DFT results

formula; symmetry; functional; remark; V/N [Å^3/atom]; experiment
cobalt monoaluminide; R-3m; PET-OMat-S (machine-learned potential); -; 11.6; -
PtNiGe2; P21/m; PBEsol; -; 14.7; -
gamma′-Ni3Al; Pm-3m; SevenNet-l3i5 (machine-learned potential); -; 11.2; -
TiVSi2; Pmm2; PBEsol; -; 13.7; -
ordered MgSn0.5Ge0.5N2; Pc; r2SCAN; -; 12.8; -
gadolinium(III) chloride; P63/m; PBEsol; -; 23.5; volume = 24.09 Å³/atom (diffraction)
alpha-aluminium oxide; -; r2SCAN+D3(BJ); -; 8.4; volume = 8.50 Å³/atom (diffraction)
RbO; Immm; MACE-MPA-0 (machine-learned potential); -; 23.1; -
marcasite-type nickel diantimonide; -; PBE; -; 21.6; volume = 20.95 Å³/atom (diffraction)
alpha-quartz silicon dioxide; -; r2SCAN; -; 12.6; volume = 12.55 Å³/atom (diffraction)
BaSrBiCl; P4/mmm; PET-OMat-S (machine-learned potential); -; 39.2; -
LiCuClBr; P3m1; PBEsol; -; 20.8; -
alpha-quartz germanium oxide; -; LDA; -; 12.9; volume = 13.53 Å³/atom (diffraction)
In2Ga4P3As3; Cm; PBE; -; 24.0; -
MgZr3; Pm-3m; EAM (force field); -; 22.5; -
RuIrCo3; I4mm; PBEsol; -; 11.8; -
ordered AlP0.5As0.25Sb0.25; Pm; PBEsol; -; 23.1; -
TaWS4; Pm; r2SCAN+D3(BJ); -; 18.5; -
CuAgCd; Cmcm; PBE; -; 17.4; -
MnFe3; Pm-3m; PET-OMat-S (machine-learned potential); -; 11.1; -
FeCoB2; Pmn21; PBEsol; -; 7.6; -
Y3ThN4; Pm-3m; LDA; -; 14.8; -
PrFe2GaSb; I4mm; LDA; doubtful; 17.6; -
InBAl8As6Sb4; Pm; PET-OMAD-S (machine-learned potential); -; 24.7; -